First-principles data

Calculations on Hf3Ti2SiC6 (space group P31m) with PET-OMAD-S (machine-learned potential) (remark: doubtful: the cell and its end members may not have kept one structure) yield an energy of mixing from HfSiC2 and HfTiC2 in the P3m1 structure of 26.60 meV/atom. Calculations on M'-YTaO4 (space group P2/c) with DFT-LDA yield a lattice constant a of 5.073 Å, a lattice constant b of 5.354 Å, a lattice constant c of 5.248 Å, a density of 7.832 g/cm³, a mean distance to the nearest neighbour of 1.969 Å and a β of the conventional cell of 96.61 °. As measured, it has a = 5.109, c = 5.296 Å (powder, synchrotron X-ray diffraction, on the paper's own axes). As measured, YTaO4 (M' monoclinic, P2/c) has a density of 7.55 g/cm³ (lightly doped phosphor). Calculations on W substituting for Mo (site 2 of 2) in NbMo2TiN4 (space group P2/m) (12.5% W) with r²SCAN yield a density of states within about 0.4 eV of the Fermi level of 0.326 states/eV per atom. Calculations on the (001) surface of CrF2 (space group P21/c) (7.1 Å film) with GGA-PBEsol yield a surface energy of 0.89 J/m2. With r²SCAN, we obtain for the (0 0 1) facet of HfVO₄ (space group P2₁) (14.9 Å thin film) a largest spin moment on one atom of 0.904 μB. With GGA-PBE, we obtain for a 2D form of chromium(III) oxychloride (CrOCl) (space group Pmmn) (2 ML) an electron affinity of 4.82 eV. Calculations on Al5GaAs6 (space group P31m) with r2SCAN+D3(BJ)-ATM yield a calculated smallest direct gap of 1.848 eV. Calculations on Ag₃Au₂CuSn₆ (space group R-3) with LDA (VWN) yield a density of states within about 0.4 eV of the Fermi level of 0.374 states/eV per atom. Calculations on Pt₂PdNiSi₄ (space group Pm) with PET-OMat-S (machine-learned potential) yield a bulk modulus of 162 GPa. With revPBE, we obtain for Al₅Ga₃PAs₇ (space group Cm) an energy of mixing from Ga8PAs7 and Al8PAs7 in the Cm structure of 3.621 meV/atom. With HSE06@PBE, we obtain for a sheet of Si2CO2 (space group I-4m2) (1 layer) an electron affinity of 3.98 eV. Calculations on a neutral Al vacancy in Li2PdAl (space group F-43m) (64-atom cell, from the pure elements) with PET-MAD-S 1.6 (machine-learned potential) yield a formation energy of 1.25 eV. Calculations on a neutral missing S atom in ordered AlSe₀.₅S₀.₅ (space group P-6m2) (+1.5% biaxial epitaxial strain on (0001) (ordered-phase indexing), 32-atom simulation cell) with SCAN yield a calculated widest gap near the Fermi level of 0.839 eV and a calculated gap between filled and empty levels of 0.839 eV. Calculations on MnFe₂Ni₃ (space group P2/m) with GGA-PBEsol yield a density of states within about 0.2 eV of the Fermi level of 0.947 states/eV per atom, a spin polarisation near the Fermi level of 16.24 % and a largest spin moment on one atom of 2.516 μB. Calculations on a 2D form of SnPtSe₄ (space group C2/m) (2 ML) with GGA-PBE yield an ionization potential of 5.35 eV. Calculations on the (11-20) surface of NbP (space group P-6m2) (11.6 Å film) with DFT-LDA yield a density of states within about 0.2 eV of the Fermi level of 0.554 states/eV per atom. With PBEsol+D3, we obtain for ordered Ge₀.₅Si₀.₅O₂ (space group P2₁/c) (remark: doubtful: it includes the strain energy of another functional's geometry) a formation energy of -2.24 eV/atom. With GGA-PBE, we obtain for a neutral missing Hf atom in dihafnium sulfide (Hf₂S) (space group P6₃/mmc) (cell size N_atoms = 24) (remark: doubtful) a density of states within about 0.4 eV of the Fermi level of 0.502 states/eV per atom. With GGA-PBEsol, we obtain for YAl₄N₅ (space group C2/m) a lattice constant a of 9.861 Å, a lattice constant b of 2.982 Å, a lattice constant c of 7.480 Å, a density of 4.578 g/cm³, a mean distance to the nearest neighbour of 2.009 Å and a β of the conventional cell of 118.3 °. Calculations on PbMg₅Te₂Se₄ (space group Cm) with PET-OMat-S+D3(BJ) (machine-learned potential) yield a formation energy of -0.91 eV/atom. With PET-OMat-S (machine-learned potential), we obtain for GdScSi₂ (space group Amm2) a lowest optical phonon at the zone centre (negative if imaginary) of 145.9 cm⁻¹. With GGA-PBEsol, we obtain for YLuGe2O7 (space group C2) an electron effective mass of 0.42 m_e. Calculations on CoAuSi₄ (space group C2/m) ((10-10) biaxial strain ε_∥ = -0.8%, ordered-cell indexing) with GGA-PBE yield a density of states within about 0.4 eV of the Fermi level of 0.348 states/eV per atom. With GGA-PBEsol, we obtain for Sc₂AlGaO₆ (space group Cm) a density of 4.084 g/cm³, a mean distance to the nearest neighbour of 1.859 Å, a lattice constant a of 12.70 Å, a lattice constant b of 3.140 Å, a lattice constant c of 5.892 Å and a β of the conventional cell of 102.1 °.